Compound; Space group; Case; Method; Remark; Result; measured
D03 Cu3Al; -; gold incorporated on the aluminum sublattice, substitution level 1/8; DFT (r2SCAN); -; "lattice parameter along the a axis 5.804 Å; mean distance between the dopant and its 8 nearest neighbours 2.573 Å; ΔV/V (per-atom volumes) 1.156 %"; -
Bi2FeAlO6; R-3, #148; -; DFT (r2SCAN); not the ground state; "lattice parameter along the a axis 5.527 Å; unit-cell parameter c 13.17 Å"; -
InGaAlSb3; Amm2, #38; -; DFT (r2SCAN); -; "lattice parameter along the a axis 16.92 Å; lattice parameter b 5.854 Å; unit-cell parameter c 6.102 Å"; -
Hg3ZnS2Se2; Cmm2, #35; gold incorporated on the zinc sublattice, substitution level 1/4; DFT (r2SCAN); -; "lattice parameter along the a axis 8.351 Å; lattice parameter b 8.427 Å; unit-cell parameter c 5.916 Å; mean distance between the dopant and its 4 nearest neighbours 2.595 Å; ΔV/V (per-atom volumes) 0.450 %"; -
MgSc3Ni2; P4/mmm; Ca substituting for Mg, 25% Ca; DFT (r2SCAN); -; "lattice parameter along the a axis 3.173 Å; unit-cell parameter c 11.36 Å; mean distance between the dopant and its 12 nearest neighbours 3.365 Å; ΔV/V (per-atom volumes) 4.362 %"; -
Ni2Ge; P-62m, #189; arsenic incorporated on the germanium sublattice (site 1 of 2), substitution level 1/9; DFT (r2SCAN); -; "lattice parameter along the a axis 6.435 Å; unit-cell parameter c 2.946 Å; mean distance between the dopant and its 9 nearest neighbours 2.369 Å; ΔV/V (per-atom volumes) 0.171 %"; -
TiTa2WN4; P3m1; -; DFT (r2SCAN); -; "lattice parameter along the a axis 2.903 Å; unit-cell parameter c 11.35 Å"; -
RbPO2H2; Pnma, #62; -; DFT (r2SCAN); -; "lattice parameter along the a axis 7.895 Å; lattice parameter b 6.446 Å; unit-cell parameter c 7.534 Å"; a = 7.984, b = 6.368, c = 7.575 Å (298 K, diffraction, on the paper's own axes)
V2CrCo; P4/mmm, #123; -; DFT (r2SCAN); doubtful; "lattice parameter along the a axis 2.908 Å; unit-cell parameter c 5.722 Å; crystallographic density Dx 7.304 g/cm³; average nearest-neighbor distance 2.500 Å; shortest interatomic distance d_min 2.495 Å"; -
W3MoGe2Si6; C2/m; -; DFT (r2SCAN); -; "lattice parameter along the a axis 8.533 Å; lattice parameter b 3.238 Å; unit-cell parameter c 12.53 Å"; -
Pt4Cu2Al9; P3m1, #156; indium incorporated on the aluminum sublattice (site 6 of 9), substitution level 1/27; DFT (r2SCAN); -; "lattice parameter along the a axis 4.216 Å; unit-cell parameter c 15.35 Å; mean distance between the dopant and its 11 nearest neighbours 2.861 Å; ΔV/V (per-atom volumes) 1.017 %"; -
CsCl2; I4/mmm, #139; potassium incorporated on the cesium sublattice, substitution level 1/10; hybrid DFT (HSE06); -; "lattice parameter along the a axis 4.829 Å; unit-cell parameter c 21.61 Å; mean distance between the dopant and its 9 nearest neighbours 3.737 Å; ΔV/V (per-atom volumes) -2.050 %"; -
Y2Sc2In2O; I4/mmm, #139; tungsten incorporated on the scandium sublattice, x_W = 10%; DFT (r2SCAN); -; "lattice parameter along the a axis 4.409 Å; unit-cell parameter c 16.00 Å; mean distance between the dopant and its 2 nearest neighbours 2.212 Å; ΔV/V (per-atom volumes) -1.118 %"; -
La6SnP2Se3; P-1; Te substituting for Se (site 1 of 2), 1 in 9; DFT (r2SCAN); -; "lattice parameter along the a axis 4.391 Å; lattice parameter b 8.801 Å; unit-cell parameter c 9.823 Å; mean distance between the dopant and its 6 nearest neighbours 3.190 Å; ΔV/V (per-atom volumes) 1.164 %"; -
TaPt2Se5Te; Cm, #8; -; r2SCAN+D3(BJ); -; "lattice parameter along the a axis 13.53 Å; lattice parameter b 3.643 Å; unit-cell parameter c 8.513 Å; crystallographic density Dx 8.955 g/cm³; average nearest-neighbor distance 2.520 Å; β (conventional cell) 104.8 °"; -
InAl4As2Sb3; R3m; S substituting for As (site 1 of 2), 7.14% S; DFT (r2SCAN); -; "lattice parameter along the a axis 4.290 Å; unit-cell parameter c 52.40 Å; mean distance between the dopant and its 4 nearest neighbours 2.568 Å; ΔV/V (per-atom volumes) 0.148 %"; -